Computed values

When Hf2TiSiO8 in I-4m2, #119 is calculated with hybrid DFT (HSE06), the computed band gap is 5.4 eV. We ran HSE06@PBE on the (100) facet of BCT-ZnO (slab thickness = 11.1 Å) and found that its ionization potential is 7.2 eV. In the lab, ZnO (P63mc) shows an ionisation energy of 8 eV (approximate). When S at the N position in Ca2InN in P2_1/m, #11 (substitution level 1/8) is calculated with MACE-MPA-0 (machine-learned potential), the substitution energy is -1.9 eV. When the (100) facet of Li2GeO3 in Cmc2_1, #36 (slab thickness = 4.8 Å) is calculated with PBE+D3, the ionization potential is 6.2 eV. We ran DFT (LDA) on the (001) facet of Ta2O5 in C2/m, #12 (slab thickness = 6.9 Å) and found that its surface energy is 0.8 J/m2. We ran DFT-PBEsol on zincblende AlP in F-43m, #216 and found that its lattice constant a is 5.468 Å, its density is 2.355 g/cm³, its mean distance to the nearest neighbour is 2.368 Å and its mean distance from P to its 4 nearest neighbours is 2.368 Å. In the lab, it shows a = 5.45 Å (300 K) and a density of 2.424 g/cm³. We ran DFT-PBE on Be8SbTe7 in Fmm2, #42 (closely spaced dopants) (remark: doubtful: it includes the strain energy of another functional's geometry) and found that its interaction energy of the pair (negative for attraction) is -0.063 eV. We ran TPSS on the (001) facet of tetragonal LaNbO4 (slab thickness = 11.7 Å) and found that its ionization potential is 6.9 eV. We ran r²SCAN+rVV10 on Pb2SeSO6 in Pm, #6 and found that its electron effective mass is 0.58 m_e. We ran DFT-PBE on the (100) facet of D023 HfAl3 (slab thickness = 5.9 Å) and found that its work function is 4.4 eV. When the (0001) surface of ilmenite-type MgGeO3 in R-3 (18.6 Å film) is calculated with HSE06@PBE, the ionization potential is 7.2 eV. When Si at the Al position in Ga2AlN3 in I-4m2, #119 (substitution level 1/5) is calculated with DFT-PBEsol, the substitution energy is 1.9 eV. We ran HSE06@PBE on the (110) surface of zinc-blende AlAs in F-43m (10.0 Å film) and found that its computed smallest direct gap is 1.948 eV. In experiments on bulk AlAs (zincblende, F-43m), the smallest direct gap is 3.14 eV (300 K, transmission). We ran DFT-PBEsol on the (111) facet of cubic Ag2O (slab thickness = 5.4 Å) and found that its ionization potential is 5.4 eV. When SiCO4 in C2221 is calculated with PBE+D3, the bulk modulus is 65 GPa. We ran HSE06@PBE on the (100) facet of GeSi5 in Imm2, #44 (5.8 Å thick hydrogen-passivated film) and found that its computed smallest direct gap is 2.192 eV. We ran DFT (LDA) on ordered K1.5Na0.5Te in P-4m2, #115 (remark: doubtful) and found that its hole mass (harmonic mean over directions) is 2.520 m_e. We ran SCAN on a neutral Al vacancy (site 2 of 2) in MgAl3B8 in P6/mmm, #191 (48-atom supercell, elemental reference states) (remark: doubtful: it includes the strain energy of another functional's geometry) and found that its formation energy is -0.1 eV. We ran DFT (r2SCAN) on Li2Zn2SbP in P-4m2, #115 and found that its elastic Debye temperature is 372.7 K. When Li2TaNbO6 in Amm2, #38 is calculated with MACE-MPA-0 (machine-learned potential), the bulk modulus is 64 GPa. We ran DFT (LDA) on CrTaN2 in Cm, #8 (remark: not the ground state) and found that its magnetic moment is 0.4 μB/atom. We ran r²SCAN+SOC on the (0001) facet of Ni2In3 in P-3m1, #164 (slab thickness = 16.1 Å) and found that its work function is 4.3 eV. We ran DFT-PBE on the (10-10) surface of w-BN in P63mc (8.8 Å film) (remark: doubtful: it includes the strain energy of another functional's geometry) and found that its surface energy is 2.0 J/m2. When a free-standing 2D crystal of tetradymite-type Sb2SeTe2 in R-3m, #166 (1-layer slab) is calculated with PBE+D3(BJ), the electron affinity is 4.2 eV. We ran DFT (LDA) on the (0001) facet of D019 Ti3Al (slab thickness = 11.5 Å) (remark: doubtful: it includes the strain energy of another functional's geometry) and found that its surface energy is 2.3 J/m2. When Zn at the In position in ordered In0.25Ga0.75N in P-43m, #215 (substitution level 1/4) is calculated with DFT-PBE, the lattice constant a is 4.647 Å, the mean distance from the doped site to its 4 nearest neighbours is 2.035 Å and the change in volume per atom is -1.798 %. We ran PBE+D3(BJ) on a free-standing 2D crystal of ordered InSe0.75S0.25 in C2/m, #12 (1-layer slab) (remark: doubtful) and found that its ionization potential is 6.0 eV. When the (101) surface of φ-AgIn2 in I4/mcm (6.7 Å film) is calculated with DFT-PBE, the work function is 4.0 eV. When Th3Sc in Pm-3m, #221 is calculated with PET-MAD-S 1.6 (machine-learned potential), the volume is 29 Å³/atom. We ran SevenNet-0 (machine-learned potential) on simple cubic Ge and found that its volume is 20 Å³/atom. When Ge (Fd-3m) is measured, the volume is 22.63 Å³/atom (298 K, diffraction). When the (010) surface of ScInN2 in C2/m (8.1 Å film) is calculated with DFT (r2SCAN), the ionization potential is 4.2 eV. We ran DFT-PBEsol on Al3InPAs3 in Pmm2 and found that its volume is 24 Å³/atom.